Simulation summary

## ordered Si0.5Ge0.5 in Fmmm, no. 69, at 3 GPa
r²SCAN results
remark: without LO-TO splitting
highest zone-center phonon frequency: 520 cm⁻¹
expt.: Si0.5Ge0.5 (diamond-type random alloy, Fd-3m): highest zone-centre phonon 490 cm⁻¹ (film, 300 K, Raman scattering)

## FeCo2In4 in I4/mmm, no. 139
GGA-PBEsol results
remark: doubtful
formation energy: 0.11 eV per atom

## CuInSn in P42/mmc, no. 131
r²SCAN results
lattice constant a: 4.487 Å
lattice constant c: 6.363 Å
density: 7.702 g/cm³
mean distance to the nearest neighbour: 2.750 Å
mean distance from In to its 4 nearest neighbours: 2.750 Å

## Ga2Al2BP5 in R3m, no. 160, +0.5% biaxial strain in the (10-10) plane
GGA-PBEsol results
energy relative to the unstrained cell: 0.567 meV/atom
mean in-plane stress, positive in tension: 0.975 GPa

## In3AlSb2As2 in R3m, +2.4% biaxial strain in the (0001) plane
MACE-MPA-0 (machine-learned potential) results
energy relative to the unstrained cell: 9.782 meV/atom
mean in-plane stress, positive in tension: 2.062 GPa

## L21 Co2MnSb, at 6 GPa
LDA results
net magnetic moment: 1.33 μB per atom

## TlGa2AlAs4 in I-42m, no. 121
HSE results
volume: 24.6 Å³ per atom

## InGa2 in C2/m
HSE results
density of states within about 0.4 eV of the Fermi level: 0.377 states/eV per atom

## CuNiGaAl in P4mm, no. 99
MS0 results
calculated band gap: 0.00 eV

## dihafnium nitride in Pnnm, no. 58
r²SCAN results
density of states within about 0.2 eV of the Fermi level: 0.389 states/eV per atom

## AuRhO2 in P63/mmc, no. 194
r²SCAN results
remark: without LO-TO splitting
highest zone-center phonon frequency: 645 cm⁻¹

## PbSi3CGe3 in Pmm2, no. 25
GGA-PBEsol results
remark: without LO-TO splitting
highest zone-center phonon frequency: 749 cm⁻¹

## V4CrFe in P4/mmm, no. 123, -1% biaxial strain in the (001) plane
LDA results
density of states within about 0.2 eV of the Fermi level: 0.637 states/eV per atom
energy relative to the unstrained cell: 3.563 meV/atom
mean in-plane stress, positive in tension: -4.810 GPa

## BaIn2P2 in R-3m, no. 166
PET-OMAD-S (machine-learned potential) results
bulk modulus: 50 GPa

## Ba2RuAlO6 in Fm-3m, no. 225, +3% shear strain between [110] and [001]
HSE12 results
remark: not the ground state
net magnetic moment: 0.30 μB per atom

## monoclinic digallium trisulfide in Cc, no. 9
WC results
calculated band gap: 1.66 eV
expt.: band gap 3.4 eV